Computed values

MoP (P-6m2), +3.6% shear strain between [11-20] and [0001] / r2SCAN (remark: without LO-TO splitting) / highest phonon wavenumber at q = 0 (without LO–TO splitting): 436 cm^-1 [expt.: unstrained MoP (P-6m2): highest zone-centre phonon = 409 cm⁻¹ (single crystal, Raman at room temperature)]